Simulation summary

In2Te3 in Imm2, on the r2SCAN+rVV10 structure by LAK → computed band gap 0.81 eV [experiment: In2Te3 (α, F-43m): band gap 1.2 eV (0 K)]
KNb3O8 in Cmcm by optB86b-vdW → computed band gap 2.66 eV [experiment: band gap 3.7 eV (powder)]
tetragonal CsAuBr3 perovskite in I4/mmm by PBE0 → computed band gap 2.22 eV [experiment: band gap 1.6 eV (optical measurement)]
IrSe2 in Pnma by AM05 → computed band gap 0.09 eV [experiment: optical gap 1.0 eV (300 K, direct, approximate)]